We ran r2SCAN on ScIrAl$_{5}$ (space group P4/mmm, No. 123) and found that its average volume per atom is 17.0 Å³/atom.
When RbI$_{2}$ (space group P$\bar{1}$, No. 2) is calculated with rev-vdW-DF2, the average volume per atom is 46.9 Å³/atom.
We ran r2SCAN+rVV10 on beta-magnesium hydride (space group Pa$\bar{3}$, No. 205) and found that its average volume per atom is 9.1 Å³/atom. As measured, MgH2 (P42/mnm) has a volume of 10.27 Å³/atom (diffraction).
We ran LDA on PtO(SO$_{4}$) (space group C2/c, No. 15) and found that its average volume per atom is 11.6 Å³/atom.
When RbBF4 (space group R3m) is calculated with r2SCAN, the average volume per atom is 15.7 Å³/atom. Experiment gives RbBF4 (Pnma) a volume of 15.61 Å³/atom (diffraction).
When Li$_{5}$Mg$_{7}$Au$_{4}$ (space group P$\bar{4}$3m, No. 215) is calculated with r2SCAN, the average volume per atom is 17.2 Å³/atom.
When Ag$_{3}$TiS$_{4}$ (space group P$\bar{4}$3m, No. 215) is calculated with PBEsol, the average volume per atom is 25.9 Å³/atom.
When ReAsSe (space group Pmn2$_{1}$, No. 31) is calculated with r2SCAN+rVV10, the average volume per atom is 17.7 Å³/atom.
When SbCOI$_{3}$ (space group P4mm, No. 99) is calculated with r2SCAN+D4, the average volume per atom is 37.6 Å³/atom.
When half-Heusler LuNiBi (space group F-43m) is calculated with r2SCAN+rVV10, the average volume per atom is 21.1 Å³/atom.
We ran r2SCAN on PbPtO₃ (space group Pnma) and found that its average volume per atom is 13.8 Å³/atom.
When yttrium fluoride (YF$_{3}$) (space group R$\bar{3}$c, No. 167) is calculated with r2SCAN, the average volume per atom is 20.6 Å³/atom. As measured, YF3 (Pnma) has a volume of 11.96 Å³/atom (diffraction).